DFT results

DFT (PBEsol) run on Ta2CN (P3m1) finished: volume = 13 Å3/atom
MACE-MPA-0 (machine-learned potential) run on rhombohedral Ni3S2, (0001)-plane biaxial strain: -3% finished: volume = 13 Å3/atom; vs measured: unstrained Ni3S2 (R32): volume 13.50 Å³/atom (diffraction)
PBE+U run on VZnSr3O6 (#9) finished: volume = 14 Å3/atom
MACE-MPA-0 (machine-learned potential) run on Pb2SnTiO6 (P4mm) finished: volume = 14 Å3/atom
DFT (PBEsol) run on NiPt (R-3m) finished: volume = 13 Å3/atom
PBE+D3(BJ) run on Cs2SnPbCl3Br3 (Pm), at 3 GPa finished: volume = 32 Å3/atom
Tersoff (force field) run on ordered Ge0.4Si0.6 (#12), (001)-plane biaxial strain: +1% finished: volume = 21 Å3/atom
DFT (LDA) run on Al2TeSe (R3m) finished: volume = 27 Å3/atom
revPBE+D3(BJ) run on anatase-type SnO2, (001)-plane biaxial strain: +1.2% finished: volume = 14 Å3/atom; vs measured: unstrained SnO2 (P42/mnm): volume 11.92 Å³/atom (diffraction)
DFT (PBE) run on In2Al3As5 (C2) finished: volume = 26 Å3/atom
DFT (PBEsol) run on siderite (FeCO3) (#167) finished: volume = 9 Å3/atom; vs measured: volume 9.75 Å³/atom (diffraction)
PET-OMAD-S (machine-learned potential) run on W4RbCsS12 (#216) finished: volume = 27 Å3/atom
DFT (PBE) run on CrB-type SrSi finished: volume = 28 Å3/atom; vs measured: volume 27.64 Å³/atom (diffraction)
DFT (PBEsol) run on NbTiHf2N4 (#47), (100)-plane biaxial strain: -1% finished: volume = 11 Å3/atom
DFT (LDA) run on InSc2YN4 (#119) finished: volume = 12 Å3/atom
PET-OMat-S (machine-learned potential) run on YSc7N8 (P2/m), -4.5% biaxial strain in the (001) plane finished: volume = 11 Å3/atom
PET-OMAD-S (machine-learned potential) run on CuPt7 (Fm-3m), -0.5% uniaxial strain along [110] finished: volume = 15 Å3/atom; vs measured: unstrained CuPt7 (Fm-3m): volume 14.77 Å³/atom (diffraction)
DFT (PBEsol) run on ordered Ga0.5Al0.5 (#166), (10-10)-plane biaxial strain: -1.5% finished: volume = 17 Å3/atom
PET-OMat-S (machine-learned potential) run on In2NTe (#166) finished: volume = 21 Å3/atom
PBE+D2 run on 4H-Ag (#194), input structure in space group P63/mmc finished: volume = 18 Å3/atom; vs measured: volume 18.04 Å³/atom (diffraction)
DFT (r2SCAN) run on hexagonal MnPtGa (P63/mmc), spins ferromagnetic finished: volume = 15 Å3/atom; vs measured: MnPtGa (P63/mmc): volume 15.08 Å³/atom (diffraction)
DFT (PBEsol) run on Zr2SrBaO6 (#38), +1.5% strain applied along the [010] axis finished: volume = 15 Å3/atom
DFT (PBE) run on V2HfSi2 (#57) finished: volume = 15 Å3/atom
EAM (force field) run on AlTi (#187), (11-20)-plane biaxial strain: +0.8% finished: volume = 18 Å3/atom
MACE-MPA-0 (machine-learned potential) run on tetragonal TiBaO3 (#99), (100)-plane biaxial strain: +1% finished: volume = 14 Å3/atom; vs measured: unstrained TiBaO3 (P4mm): volume 12.85 Å³/atom (diffraction)
DFT (PBEsol) run on Hf2ZrN4 (#160) finished: volume = 13 Å3/atom
DFT (r2SCAN) run on cubic NbC finished: volume = 11 Å3/atom; vs measured: volume 11.16 Å³/atom (diffraction)
DFT (PBEsol) run on HfFe2PbO6 (#155) finished: volume = 11 Å3/atom
DFT (PBE) run on CSi3 (#12) finished: volume = 16 Å3/atom
DFT (PBEsol) run on cubic HgTe (#216) finished: volume = 34 Å3/atom; vs measured: volume 33.50 Å³/atom (diffraction)
DFT (PBEsol) run on NbW3Mo2 (Amm2), +0.75% uniaxial strain along [010] finished: volume = 16 Å3/atom
DFT (LDA) run on Sc3RuIr2P3 (Amm2), -1% biaxial strain in the (010) plane finished: volume = 14 Å3/atom